DFT results

Measurements on Sr2Cu2CoO2Se2 (I4/mmm) find a = 4.049, c = 18.357 Å (powder X-ray diffraction). Within DFT-PBEsol, Sr2Cu2CoO2Se2 (I4/mmm) is found to have a lattice constant a of 3.878 Å, a lattice constant c of 19.15 Å, a density of 6.355 g/cm³, a mean distance to the nearest neighbour of 2.319 Å and a shortest distance between two atoms of 1.939 Å.